Calculated properties

We ran PBE+D3(BJ) on Cs3HI2 (P4/mmm) and found that its lowest optical phonon frequency at Γ (imaginary shown as negative) is -51.51 cm-1.
We ran r²SCAN on rocksalt CdS and found that its compression modulus is 82 GPa. In experiments on CdS (P63mc), the bulk modulus is 60.7 GPa.
When hexagonal close-packed Ir (at a pressure of 15 GPa) is calculated with GGA-PBEsol (remark: doubtful), the mean Fermi velocity ⟨v_F⟩ is 5.704 10⁵ m/s.
When Zn2Fe4DySi4 (I-42m) is calculated with GGA-PBE, the ΔE_f is -0.31 eV atom⁻¹.
We ran PET-OMat-S (machine-learned potential) on AlRuCe2O6 (P4/mmm) and found that its atomic volume is 11.6 Å^3/atom.
When rocksalt LaP is calculated with PET-MAD-S 1.6 (machine-learned potential), the atomic volume is 27.4 Å^3/atom. When it is measured, the volume is 27.34 Å³/atom (diffraction).
When a two-dimensional crystal of PtPdSe2S2 (uniaxially strained by +0.75% along a shortest lattice vector) is calculated with GGA-PBEsol, the in-plane transverse strain is -0.026 %.
We ran GGA-PBEsol on Ti2CaSrO6 (P4mm) (remark: doubtful) and found that its hole conductivity effective mass (directional harmonic mean) is 1.373 mₑ.
When WC-type NbN (under biaxial strain of -1.5% in the (0001) plane) is calculated with r²SCAN, the length of lattice vector a is 2.909 Å, the lattice parameter c is 2.892 Å, the density ρ is 8.379 g cm⁻³, the avg. NN distance r_NN is 2.216 Å, the d_min(N–first shell) is 2.216 Å and the longest center-to-vertex distance in the N coordination polyhedron is 2.216 Å. Experimentally, unstrained NbN (P-6m2) has a = 2.94, c = 2.79 Å (diffraction). Experimentally, unstrained NbN (hexagonal) has a density of 8.43 g/cm³.
When ReY3O8 (Cmcm) is calculated with MACE-MPA-0 (machine-learned potential), the lowest optical phonon frequency at Γ (imaginary shown as negative) is -75.37 cm-1.
When ZrHfSi2O8 (Cmm2) (lattice parameters set to HfZrTi2O8 values) is calculated with LDA, the effective mass of electrons is 0.73 mₑ.
When Pb3P2As4I4 (P3m1) is calculated with GGA-PBEsol (remark: doubtful: the average over energy may be far from the value at the Fermi level itself, and can even change the other way), the electronic density of states near the Fermi level (within about 0.4 eV) is 0.603 states/eV per atom.
When HfZrSe4 (P21/m) (-3% uniaxial strain along [100], other dimensions held) is calculated with SevenNet-l3i5 (machine-learned potential), the strain energy per atom is 6.614 meV/atom and the uniaxial stress (+ tensile, − compressive) is -3.091 GPa.
We ran GGA-PBE on ErFe4C (P6/mmm) and found that its ΔE_f is -0.13 eV atom⁻¹.
We ran PET-OMat-S (machine-learned potential) on MoWN3F3 (Cm) (remark: without LO-TO splitting) and found that its top zone-centre optical mode is 893 cm-1.
When BN (P-6m2) is calculated with PET-OMat-S (machine-learned potential) (remark: doubtful: it includes the strain energy of another functional's geometry), the ΔE_f is 1.26 eV atom⁻¹. In the lab, BN (phase not stated) shows a formation enthalpy of -59.97 kcal/mol (298 K, crystalline, fluorine bomb calorimetry).
We ran GGA-PBE on ZnO (P6_3mc) and found that its lowest optical phonon frequency at Γ (imaginary shown as negative) is 68.89 cm-1.
When InGa3P3Sb (Pmm2) (+1.2% uniaxial strain along [100]) is calculated with GGA-PBE, the electronic density of states near the Fermi level (within about 0.2 eV) is 0.014 states/eV per atom, the strain energy per atom is 0.985 meV/atom and the uniaxial stress (+ tensile, − compressive) is 1.145 GPa.
We ran GGA-PBE on a two-dimensional crystal of ZrS2 and found that its lowest optical phonon frequency at Γ (imaginary shown as negative) is 142.8 cm-1.
When Al3Mn6ZrAs3 (P-6m2) is calculated with GGA-PBEsol, the electronic density of states near the Fermi level (within about 0.4 eV) is 0.661 states/eV per atom, the spin polarization ratio near the Fermi energy is 13.66 % and the largest local magnetic moment (spin contribution) is 1.990 μB.
When ScZnInO4 (R3m) is calculated with LDA, the Voigt–Reuss–Hill shear modulus is 56.30 GPa, the Hill Young's modulus E_H is 152.1 GPa, the single-crystal elastic constant C11 is 267.7 GPa, the single-crystal elastic constant C12 is 168.5 GPa and the single-crystal elastic constant C13 is 105.8 GPa.
We ran PBE+U on Rb6TiCrO7 (Pc) and found that its atomic volume is 21.8 Å^3/atom.
We ran GGA-PBEsol on glaserite NaK3S2O8 (remark: without LO-TO splitting) and found that its top zone-centre optical mode is 1159 cm-1.
We ran SCAN on a two-dimensional crystal of MoWO6 (remark: doubtful) and found that its ionisation energy is 9.17 eV.
We ran MACE-MPA-0 (machine-learned potential) on CrAuTe2 (P-3m1) (remark: not the ground state) and found that its ΔE_f is -0.05 eV atom⁻¹.
When ZnSnO2 (P4mm) is calculated with PBE+D3(BJ), the density ρ is 5.356 g cm⁻³, the avg. NN distance r_NN is 2.073 Å, the length of lattice vector a is 3.884 Å, the lattice parameter c is 4.440 Å and the ⟨d_NN⟩ (Zn site, 4-fold coordination) is 2.019 Å.
We ran r²SCANh on Li3VO4 (Pmn21) (-0.75% biaxial strain in the (001) plane) and found that its calculated minimum direct band gap is 5.406 eV. Experiment gives unstrained Li3VO4 (Pmn21) an optical gap of 3.87 eV (single crystal, UV-visible transmission edge).
We ran SevenNet-l3i5 (machine-learned potential) on NbSF2 (P4/mmm) (under biaxial strain of -4.5% in the (001) plane) and found that its strain energy per atom is 72.50 meV/atom and its average of the two in-plane principal stresses (tension taken as positive) is -14.07 GPa.
We ran HSE on Al4Se3S (P3m1) and found that its calculated electronic band gap is 1.96 eV.
We ran GGA-PBEsol on Al3Pt (P4/mmm) (lattice parameters set to CuAl3 values) (remark: doubtful) and found that its mean Fermi velocity ⟨v_F⟩ is 8.002 10⁵ m/s.
We ran SevenNet-l3i5 (machine-learned potential) on AgCd (Pm-3m) (lattice parameters set to MgAg values) and found that its single-crystal elastic constant C11 is 105.0 GPa, its single-crystal elastic constant C12 is 112.7 GPa and its single-crystal elastic constant C44 is 32.99 GPa.
When Hf2Co3Pt3B2 (P4mm) (on the lattice of Hf2Rh3Pt3B2) is calculated with GGA-PBE, the net spin moment is 0.03 μB per atom.